| compound | space group | case | method | remark | highest optical phonon frequency at Γ [cm-1] | measured |
|---|---|---|---|---|---|---|
| MgZnO2 | R-3m | -2.25% uniaxial strain along [0001] | DFT (r2SCAN) | without LO-TO splitting | 566 | - |
| rutile titanium(IV) oxide | - | - | DFT-PBE | without LO-TO splitting | 769 | highest zone-centre phonon 826 cm⁻¹ (rutile, Raman) |
| CdHg2Se3 | P3m1 | - | DFT (r2SCAN) | without LO-TO splitting | 183 | - |
| hcp palladium | P63/mmc | - | DFT-PBEsol | without LO-TO splitting | 224 | - |
| Zr2Au | I4/mmm | - | DFT (r2SCAN) | without LO-TO splitting | 217 | - |
| tungsten(IV) sulfide | - | two-dimensional crystal, +0.8% biaxial strain in its plane | PET-OMat-S (machine-learned potential) | without LO-TO splitting | 422 | - |
| InAlPSb | Pmm2 | - | revPBE+D3(BJ) | without LO-TO splitting | 387 | - |
| NaCsTe | P4/nmm | - | DFT (r2SCAN) | without LO-TO splitting | 181 | - |
| Ti4SiAl3 | Cmmm | - | PET-OMAD-S (machine-learned potential) | without LO-TO splitting | 337 | - |
| GeSiO4 | Pmn21 | +4.5% shear strain between [001] and [100] | rigid-ion Morse (force field) | without LO-TO splitting | 1006 | - |
| A-type yttrium sesquioxide | - | +1% biaxial strain in the (10-10) plane | CHGNet 0.3.0 (machine-learned potential) | without LO-TO splitting | 474 | unstrained Y2O3 (Ia-3): highest zone-centre phonon 592 cm⁻¹ (powder, Raman) |
| hafnium zirconate | R-3m | at 4.5 GPa | DFT (r2SCAN) | without LO-TO splitting | 613 | - |